Simulation summary

Task: estimate the r²SCAN result for a 2D sheet of Sn<sub>2</sub>SSe<sub>3</sub>.
Answer: calculated lowest direct band-gap energy E<sub>dir</sub> 1.286 eV

Q: What does PBEsol give for CdZn3Te4 (P3m1) (+2.4% biaxial strain in the (0001) plane)?
A: The m<sub>h</sub>* (harmonic average over directions) is 0.210 mₑ, the total energy per atom referenced to zero strain is 8.954 meV atom⁻¹ and the half-trace of the in-plane stress tensor (compression negative) is 2.052 GPa.

Task: estimate the PBEsol result for B2 PdAl (Pm-3m).
Answer: G<sub>H</sub> 55.80 GPa, Hill Young's modulus E<sub>H</sub> 151.0 GPa, elastic stiffness c11 207.9 GPa, elastic stiffness c12 152.3 GPa, elastic stiffness c44 88.63 GPa and Poisson's ratio (Voigt–Reuss–Hill average) 0.353

Q: What does MACE-MPA-0 (machine-learned potential) give for CaY (Pm-3m)?
A: The average volume per atom is 36 Å3/atom.

Q: What does SevenNet-0 (machine-learned potential) give for HfSiC<sub>2</sub> (P6<sub>3</sub>mc)?
A: The average volume per atom is 13 Å3/atom.

Q: What does PBE give for MnBC (P-6m2)?
A: The cell length a is 2.774 Å, the cell parameter along the c axis is 3.704 Å, the density is 5.229 g/cc and the ⟨d<sub>NN</sub>⟩ is 1.884 Å.

In the lab, Zn0.8Mg0.2O (alloy, wurtzite, P63mc) shows an optical gap of 3.75 eV (film, 300 K, nominal composition, Mg fraction 0.1725 by EDX, Tauc plot of absorption).
Task: estimate the r²SCAN+D4 result for MgZn4O5 (I-4m2) (-1.5% uniaxial strain along [001]).
Answer: calculated bandgap 1.6 eV

As measured, BaS2 (C2/c) has a = 9.299, b = 4.736, c = 8.993 Å (diffraction, on the paper's own axes) and a density of 3.84 g/cm³ (YbS2 type, single crystal, X-ray density, X-ray diffraction).
Task: estimate the PBE result for barium disulfide (C2/c).
Answer: cell length a 9.325 Å, b-axis lattice constant 4.823 Å, cell parameter along the c axis 9.099 Å, density 3.697 g/cc, ⟨d<sub>NN</sub>⟩ 2.480 Å and conventional unit cell angle β 117.8 deg

Task: estimate the PBE result for cubic perovskite calcium zirconium oxide.
Answer: conduction-band effective mass 0.53 mₑ

Task: estimate the PET-MAD-S 1.6 (machine-learned potential) result for Cd<sub>3</sub>ZnTe<sub>4</sub> (Cmmm).
Answer: formation energy per atom -0.4 eV per atom

Q: What does AM05 give for titanium orthosilicate (P2) (at 5 GPa) (remark: doubtful)?
A: The conduction-band effective mass is 2.82 mₑ.

Task: estimate the HSE06@PBE result for In<sub>2</sub>AlGaSSe<sub>3</sub> (P3m1) (+0.8% uniaxial strain along [1-100]).
Answer: calculated lowest direct band-gap energy E<sub>dir</sub> 1.257 eV

Q: What does RPBE give for AlMoCo<sub>6</sub> (P4/mmm)?
A: The calculated bandgap is 0.0 eV.

Task: estimate the PBEsol result for Ni4AgCuSn2 (R-3m) (remark: doubtful: it includes the strain energy of another functional's geometry).
Answer: formation energy per atom -0.1 eV per atom

Q: What does TPSS give for LaIr3Si2 (P6/mmm) (at 2.5 GPa)?
A: The calculated bandgap is 0.0 eV.

Task: estimate the PBEsol result for Al<sub>3</sub>GaO<sub>6</sub> (R3) (at 12 GPa).
Answer: lowest zone-center optical phonon frequency (negative if imaginary) 229.7 cm^-1, average electronic part of the relative permittivity 3.448, n<sub>∞</sub> (orientational average) 1.857 and optical anisotropy Δn (n<sub>e</sub> − n<sub>o</sub>) -0.019

Q: What does MS2 give for rock-salt tantalum monocarbide (Fm-3m)?
A: The density of electronic states g(E) within roughly 0.2 eV on either side of the Fermi level is 0.308 states/eV per atom and the mean Fermi speed is 9.807 10⁵ m/s.

Task: estimate the PET-OMat-S (machine-learned potential) result for NbMnFe<sub>4</sub> (P-6m2).
Answer: lowest zone-center optical phonon frequency (negative if imaginary) 88.14 cm^-1

Q: What does PBE give for Ba<sub>2</sub>ZrTiO<sub>6</sub> (Pmm2) (-1.5% biaxial strain in the (001) plane)?
A: The total energy per atom referenced to zero strain is 6.337 meV atom⁻¹ and the half-trace of the in-plane stress tensor (compression negative) is -4.525 GPa.

Q: What does PBEsol+D3(BJ) give for InGaNSb (P3m1)?
A: The density of electronic states g(E) within roughly 0.2 eV on either side of the Fermi level is 0.202 states/eV per atom.

Task: estimate the PBEsol result for SrCo<sub>2</sub>P<sub>2</sub> (I4/mmm) (+1.6% uniaxial strain along [001]) (remark: doubtful).
Answer: mean lateral strain ε<sub>lat</sub> -0.570 %

Task: estimate the PBEsol result for ScP<sub>2</sub>S<sub>4</sub>I (P4/mmm) (at 3 GPa).
Answer: density of electronic states g(E) within roughly 0.2 eV on either side of the Fermi level 0.274 states/eV per atom

Task: estimate the PET-MAD-S 1.6 (machine-learned potential) result for Zn<sub>8</sub>S<sub>5</sub>Se<sub>3</sub> (P3m1).
Answer: formation energy per atom -1.0 eV per atom

Q: What does rev-vdW-DF2 give for WMo3SeTe7 (P3m1) (+3% uniaxial strain along [11-20], other dimensions held)?
A: The ⟨d<sub>NN</sub>⟩ is 2.702 Å, the minimum first-shell distance around W is 2.729 Å and the longest W bond length in the first coordination shell is 2.748 Å.